Ca3Ga2Si3O12 (Ia-3d): theory against experiment

### Volume
| source | value | notes |
|---|---|---|
| expt. | 10.85 Å³/atom | diffraction |
| r2SCAN | 10.75 Å³/atom | calculated |
| HSE06 | 10.78 Å³/atom | calculated |
| r2SCAN+rVV10 | 10.67 Å³/atom | calculated |